We ran SevenNet-l3i5 (machine-learned potential) on Ti substituting for Sc (Ti(Sc)) (site 2 of 2) in trigonal yttrium scandium aluminum nitride Y3Sc2AlN6 (space group #156) (1 out of 6) and found that its energy of substitution is 0.63 eV.
When monoclinic Sr2Pb2As3Cl3 (space group #8) is calculated with GGA-PBE, the average distance between As and its 6 nearest neighbours is 3.037 Å.
When the (11-20) surface of Ga3NAs2 (space group P3m1) (7.4 Å film) is calculated with PET-OMAD-S (machine-learned potential), the surface energy σ is 0.28 J m-2.
We ran HSE06@PBE on the orthorhombic gallium aluminum arsenide Ga2AlAs3(010) surface (space group #36) (film 10.4 angstroms in thickness) and found that its calculated lowest direct bandgap is 1.900 eV.
We ran RPBE on a (0001)-oriented surface of hexagonal Ru3Ga intermetallic (space group #194) (film 4.4 angstroms in thickness) and found that its vacuum work function is 4.66 eV.
We ran PBE+D3(BJ) on monoclinic GeSSe (space group #10) and found that its cell volume per atom is 20.9 Å3/atom.
We ran GGA-PBEsol on a slab cut parallel to the (100) plane of bismuth arsenide (BiAs) (about 11 Å thick, with phosphorus in place of the outermost arsenic) and found that its average nearest-neighbor distance is 2.664 Å, its thickness between the outermost atoms is 8.885 Å and its first-neighbor distance from a substitutional site to the film's host atoms is 2.532 Å.
We ran GGA-PBE on orthorhombic LiAgAu2 intermetallic (space group #22) and found that its DOS near E_F (about ±0.4 eV) is 0.266 states/eV per atom and its energy relative to the composition-weighted average of LiAg3 and LiAu3 in their I4/mmm forms is -30.81 meV/atom.
When a neutral Ti-on-Br antisite in TiBr3 (space group R-3) (32-atom cell) is calculated with vdW-DF-C09, the spin polarization near the Fermi level is 65.74 %, the M_tot per cell is 8.999 μB and the highest spin moment of any atom is 1.272 μB.
We ran HSE on the rhombohedral SrMgSeTe(11-20) surface (space group #160) (film 6.5 angstroms in thickness) and found that its calculated lowest direct bandgap is 2.530 eV.
We ran LDA on a (100)-oriented surface of titania(B) (film 5.8 angstroms in thickness) and found that its average nearest-neighbor distance is 1.825 Å, its geometric slab thickness excluding atomic radii is 4.054 Å and its shortest interatomic distance d_min is 1.773 Å.
We ran PET-OMat-S (machine-learned potential) on a neutral Ca-on-Ba antisite (Ca(Ba)) in cubic barium calcium osmium oxide Ba2CaOsO6 (space group #225) (30-atom cell, μ_i = μ_i(pure element)) and found that its defect formation enthalpy ΔH_f is 0.70 eV.
When Sn substituting for As (Sn(As)) in hexagonal potassium mercury arsenide KHgAs (space group #194) (doped with 5.56% tin) is calculated with GGA-PBEsol (remark: doubtful), the M_tot per cell is 0.195 μB and the highest spin moment of any atom is 0.024 μB.
When a neutral C interstitial in ZrTa5C6 (space group P-3m1) (36-atom cell, from the pure elements) is calculated with MACE-MPA-0 (machine-learned potential), the defect formation enthalpy ΔH_f is 4.11 eV.
We ran GGA-PBEsol on orthorhombic Zn5S3SeTe (space group #44) (remark: doubtful) and found that its hole effective mass (harmonic mean over directions) is 0.469 m₀.
We ran GGA-PBEsol on the (101) surface of RhPb2 (space group I4/mcm) (8.8 Å film) and found that its vacuum work function is 4.09 eV.
When orthorhombic-I zirconium oxide (space group #61) is calculated with SevenNet-l3i5 (machine-learned potential), the cell volume per atom is 12.2 Å3/atom. As measured, ZrO2 (P21/c) has a volume of 11.74 Å³/atom (diffraction).
When a slab cut parallel to the (100) plane of W3Ge2Si4 (thickness ≈ 12 Å, indexed as {112} in the underlying tetragonal cell, Ta substituted for the outermost Si) is calculated with LDA, the average nearest-neighbor distance is 2.530 Å, the thickness between the outermost atoms is 11.29 Å and the first-neighbor distance from a substitutional site to the film's host atoms is 2.499 Å.
We ran PET-OMat-S+D3(BJ) (machine-learned potential) on the monoclinic sodium lanthanum lutetium sulfide Na2LaLuS4(010) surface (space group #12) (film 6.1 angstroms in thickness) and found that its surface energy σ is 1.07 J m-2.
We ran LDA on a neutral S vacancy defect (Va(S)) (next to 3 V) in hexagonal chromium vanadium sulfide CrVS4 (space group #187) (24 atoms per supercell) (remark: doubtful) and found that its M_tot per cell is 0.001 μB.
When the α-quartz germanium oxide(0001) surface (space group #152) (film 9.6 angstroms in thickness) is calculated with r2SCAN+rVV10, the electron affinity is 4.83 eV.
We ran optB88-vdW on a (110)-oriented surface of tetragonal gallium orthotantalate (GaTaO4) (space group #141) (film 4.5 angstroms in thickness) and found that its ionisation energy is 8.16 eV.
When FeSiO3 (space group C2/c) is calculated with GGA-PBE, the cell length a is 10.39 Å, the unit cell dimension b is 8.895 Å, the lattice parameter c is 5.352 Å, the crystallographic density D_x is 3.819 g/cm³, the average nearest-neighbor distance is 1.714 Å and the angle β between the conventional lattice vectors a and c is 111.9 degrees. When FeSiO3 (ferrosilite, Pbca) is measured, the density is 4.014 g/cm³.
When a 2D slab of rhombohedral BiSbSe2Te (space group #160) (1 ML) is calculated with LDA, the electron affinity is 4.83 eV.